Simulation summary

crystal & symmetry & system & method & remark & result & lab value \\
\hline
monoclinic cobalt metagermanate & - & (001) facet, 7.4 Å thick film & GAM & - & largest spin moment on one atom 2.606 μB & - \\
Ta-In compound Ta$_4$In & I4/m, no. 87 & (001) facet, 6.9 Å thick film & PET-MAD-S 1.6 (machine-learned potential) & - & surface energy 2.54 J/m² & - \\
Hg$_3$ZnS$_2$Se$_2$ & Pmm2, no. 25 & I$_\text{S}$ (next to 4 Hg), 1 of 8 replaced & rVV10 & - & calculated gap between filled and empty levels 0.000 eV & - \\
ScBiO3 & Pnma & - & r2SCAN+D3(BJ)-ATM & - & volume 13.0 Å³ per atom & ScBiO3 (C2): volume = 13.73 Å³/atom (diffraction) \\
scandium indium aluminum nitride (ScInAl$_2$N$_4$) & Pmm2, no. 25 & neutral In$_\text{Al}$ (site 2 of 2), 32-site supercell & hybrid DFT (HSE06) & - & calculated widest gap near the Fermi level 3.134 eV; calculated gap between filled and empty levels 3.134 eV & - \\
Y-Cu-Al compound Y$_3$CuAl$_3$ & P$\bar{1}$, no. 2 & neutral V$_\text{Cu}$, 28-atom simulation cell, with respect to the elemental phases & BEEF-vdW & doubtful: it includes the strain energy of another functional's geometry & defect formation energy 1.81 eV & - \\
rubidium sodium cadmium oxide (RbNaCdO$_2$) & - & film, in (001) orientation,, slab thickness of about 7 Å, surface indexed in the ordered cell & HISS & - & calculated band gap 3.23 eV & - \\
La2Pd4Zn3In & P-4m2 & neutral La vacancy, 30-atom cell & DFT (r2SCAN) & - & density of states within about 0.4 eV of the Fermi level 0.529 states/eV per atom & - \\
Hf3Zr2TiAg6 & Cmm2 & - & PET-OMat-S (machine-learned potential) & - & shear modulus (Hill average) 47.26 GPa; Young's modulus (Hill average) 123.6 GPa; highest zone-centre vibration of the computed cell 218.1 cm⁻¹; energy of mixing from HfZrAg2 and HfTiAg2 in the P4mm structure 6.533 meV/atom; Poisson's ratio (Hill average) 0.307; longitudinal speed of sound in a polycrystal 4.114 km/s & - \\
calcium manganese ruthenium silicide (CaMnRuSi$_2$) & I$\bar{4}$m2, no. 119 & (100) facet, 6.0 Å thick film & HISS & - & work function 4.03 eV & - \\
Pt-Cu-Al compound Pt$_3$Cu$_4$Al & R3m, no. 160 & - & EAM (force field) & - & lowest optical phonon at the zone centre (negative if imaginary) 32.73 cm⁻¹ & - \\
copper cadmium indium oxide (CuCd$_6$InO$_8$) & P$\bar{4}$2m, no. 111 & neutral V$_\text{Cd}$ (site 3 of 3), 32-site supercell & hybrid DFT (HSE06) & - & density of states within about 0.4 eV of the Fermi level 0.037 states/eV per atom; spin polarisation near the Fermi level -71.05 %; net spin moment of the cell 2 μB; largest spin moment on one atom 0.722 μB & - \\